Calculated properties

- InTe (indium monotelluride), two-dimensional crystal: r2SCAN+D3(BJ) ionisation energy 5.7 eV
- half-Heusler ScNiSb in F-43m, neutral Ni-on-Sb antisite, 24-atom cell, from the pure elements: PET-OMat-S (machine-learned potential) ΔE_f 3.3 eV
- ordered Sn₀.₂₅Si₀.₇₅ in P6̄m2, V_Sn⁰ defect, 32 atoms per supercell: LAK electronic density of states near the Fermi level (within about 0.4 eV) 0.126 states/eV per atom
- ordered GeS₀.₅Se₀.₅ in P2₁/m, two-dimensional crystal, layer count 1: DFT (LDA) calculated bandgap energy 1.4 eV [observed: bulk GeS0.5Se0.5 (alloy, Pnma): band gap = 1.28 eV (optical absorption)]
- Al₂B₃N₄P in Imm2, Si_B defect (site 1 of 3), 6.67% Si doping: r2SCAN+rVV10 calculated largest gap near E_F 1.174 eV, calculated energy gap between occupied and unoccupied states 0.000 eV
- fcc silver(111), d_slab = 9.4 Å: rev-vdW-DF2 electronic density of states near the Fermi level (within about 0.2 eV) 0.305 states/eV per atom
- PbSn₄Se₅ in I4/mmm: DFT-r2SCAN calculated bandgap energy 0.0 eV
- MgPb₂SSe₂ in P3̄m1, Hᵢ⁰ defect, 24 atoms per supercell: DFT-r2SCAN largest host-atom relaxation distance 0.253 Å
- TiNiGe in Pnma, V_Ge⁰ defect, 24-atom simulation cell, with respect to the elemental phases: DFT-PBEsol ΔE_f 3.6 eV
- MgMnMo₂N₄ in P3̄m1: SevenNet-0 (machine-learned potential) elastic stiffness c44 57.18 GPa, Voigt-Reuss-Hill Poisson ratio ν_VRH 0.363
- hexagonal nickel selenide, In_Ni defect, substitution level 1/16: DFT-PBEsol electronic density of states near the Fermi level (within about 0.4 eV) 0.643 states/eV per atom
- MgFeF₄(100) in Cmmm, d_slab = 10.0 Å: HSEsol electron affinity 3.8 eV
- Si3GeO8 in P3m1: SevenNet-l3i5 (machine-learned potential) ΔH_f -2.5 eV atom⁻¹
- B6P5N in P31m: DFT-r2SCAN (remark: doubtful: it includes the strain energy of another functional's geometry) ΔH_f -0.4 eV atom⁻¹
- MnAu₂(110) in I4/mmm, d_slab = 11.8 Å: DFT-PBE net magnetic moment μ 1.4 μB/atom
- GeSi₃C₃Sn(010) in Cm, d_slab = 6.9 Å: DFT-PBEsol mean nearest-neighbour (NN) spacing 1.919 Å, slab thickness d between the centres of the outermost atoms 5.742 Å, shortest interatomic distance 1.800 Å
- LiInTa2N4 in F222: DFT-PBEsol electronic density of states near the Fermi level (within about 0.4 eV) 0.272 states/eV per atom
- Ta₂WCN₂(010) in Amm2, d_slab = 13.2 Å: DFT-r2SCAN calculated bandgap energy 0.0 eV
- ordered Ba₀.₂₅Sr₀.₇₅F₂ in R3̄m: DFT-HSE06 calculated largest gap near E_F 8.949 eV, calculated energy gap between occupied and unoccupied states 8.949 eV
- IrPd(112̄0) in R3̄m, d_slab = 6.8 Å: DFT-PBEsol mean nearest-neighbour (NN) spacing 2.608 Å, slab thickness d between the centres of the outermost atoms 5.521 Å, shortest interatomic distance 2.523 Å
- CoPtGe₂(100) in Pmn2₁, d_slab = 5.4 Å: DFT-PBE E_surf 1.4 J/m2
- Ti₂CN in R3̄m, N_C⁰ defect, +1.5% equibiaxial strain in (0001) ∥ cubic {111}, supercell size: 28 atoms: DFT (LDA) electronic density of states near the Fermi level (within about 0.4 eV) 0.326 states/eV per atom
- SnGe₂S₃Se₃ in P31m: PET-MAD-S 1.6+D3(BJ) (machine-learned potential) ΔH_f -0.3 eV atom⁻¹
- SiO₂ (silica) in C2: HSE06@PBE calculated largest gap near E_F 7.545 eV, calculated energy gap between occupied and unoccupied states 7.545 eV [observed: SiO2 (phase not stated): band gap = 8.6 eV (bulk)]